{"formula": "BeAu₂SiTe₄", "sg": "I4̄, tetragonal", "xc": "r²SCAN", "formation energy [eV/atom]": -0.12}
{"formula": "AgBrCl", "sg": "P21/m", "case": "-1% uniaxial strain along [010]", "xc": "GFN1-xTB (tight binding)", "remark": "doubtful: it relaxed to a cell whose proportions differ from the given one's by over 8%", "calculated band gap [eV]": 0.00}
{"formula": "cubic zinc peroxide", "case": "+2% biaxial strain in the (001) plane", "xc": "PBEsol", "lowest optical phonon at the zone centre (negative if imaginary) [cm⁻¹]": 120.8}
{"formula": "SbInO₃", "sg": "Pna2₁, orthorhombic", "xc": "PBEsol", "bulk modulus [GPa]": 96}
{"formula": "TaPd₃", "sg": "Pmmn, orthorhombic", "xc": "MACE-MPA-0 (machine-learned potential)", "formation energy [eV/atom]": -0.47, "experiment": "TaPd3 (I4/mmm): formation enthalpy -144.4 kJ/mol (direct synthesis calorimetry at 1473 K)"}
{"formula": "SnSi₁₁", "sg": "P4̄m2, tetragonal", "xc": "PBEsol", "remark": "without LO-TO splitting", "highest zone-center phonon [cm-1]": 494}
{"formula": "SrYNO", "sg": "P4/mmm, tetragonal", "xc": "BLYP", "volume [Å³/atom]": 16.7}
{"formula": "VAs₂ (vanadium diarsenide)", "sg": "P6₄22, hexagonal", "xc": "PBEsol", "density of states within about 0.2 eV of the Fermi level [states/eV per atom]": 0.715}
{"formula": "LuInOSe2", "sg": "P4/nmm", "xc": "r²SCAN", "remark": "doubtful", "hole mass (harmonic mean over directions) [m_e]": 0.811}
{"formula": "TiVSi", "sg": "P4/nmm, tetragonal", "case": "+1% uniaxial strain along [100]", "xc": "MACE-MPA-0 (machine-learned potential)", "lowest optical phonon at the zone centre (negative if imaginary) [cm⁻¹]": 152.8}
{"formula": "Ti₆AgGa", "sg": "P6̄m2, hexagonal", "xc": "HSE06", "calculated band gap [eV]": 0.00}
{"formula": "PdPtSb2", "sg": "P-3m1", "xc": "r2SCAN+SOC", "density of states within about 0.2 eV of the Fermi level [states/eV per atom]": 0.452}
{"formula": "TiTaInC", "sg": "P6̄m2, hexagonal", "xc": "r²SCAN", "density of states within about 0.2 eV of the Fermi level [states/eV per atom]": 0.323}
{"formula": "Mg2Sc2Zr", "sg": "I4/mmm", "xc": "r²SCAN", "resistivity times mean free path, ρλ (along c) [10⁻¹⁶ Ω m²]": 41.20}
{"formula": "half-Heusler TiRhSb", "sg": "F4̄3m, cubic", "xc": "MS2", "formation energy [eV/atom]": -0.88}
{"formula": "Ru₃ZrSi₂", "sg": "P3̄m1, trigonal", "xc": "r²SCAN", "density [g/cm³]": 8.939, "mean distance to the nearest neighbour [Å]": 2.548, "lattice constant a [Å]": 4.272, "lattice constant c [Å]": 5.296, "mean distance from Si to its 8 nearest neighbours [Å]": 2.611, "mean distance from Zr to its 8 nearest neighbours [Å]": 2.662}
{"formula": "BaSr₂Pb₃Se₄S₂", "sg": "C2, monoclinic", "xc": "EV93", "electron effective mass [m_e]": 0.31}
{"formula": "1T-niobium ditelluride", "sg": "P3̄m1, trigonal", "case": "at 2 GPa", "xc": "BEEF-vdW", "volume [Å³/atom]": 26.6, "experiment": "NbTe2 (C2/m) at ambient pressure: volume 26.20 Å³/atom (diffraction)"}
{"formula": "ordered ZnS₀.₂₅Se₀.₂₅Te₀.₅", "sg": "P3m1, trigonal", "xc": "r2SCAN+SOC", "electron effective mass [m_e]": 0.15}
{"formula": "TiGaAl", "sg": "P6̄m2, hexagonal", "xc": "PET-OMAD-S (machine-learned potential)", "bulk modulus [GPa]": 109}
{"formula": "In₃Al₃As₄Sb₂", "sg": "Cm, monoclinic", "xc": "PET-OMat-S (machine-learned potential)", "formation energy [eV/atom]": -0.24}
{"formula": "K3In2GaO6", "sg": "C2/m", "xc": "PBEsol", "lowest optical phonon at the zone centre (negative if imaginary) [cm⁻¹]": 110.8}
{"formula": "NiS6F2", "sg": "C2/m", "xc": "PBEsol+DMFT", "calculated band gap [eV]": 1.28}
{"formula": "Mo2PtS6", "sg": "C2/m", "case": "on the lattice of Sn2PtS6", "xc": "r2SCAN+rVV10", "lowest optical phonon at the zone centre (negative if imaginary) [cm⁻¹]": 83.62}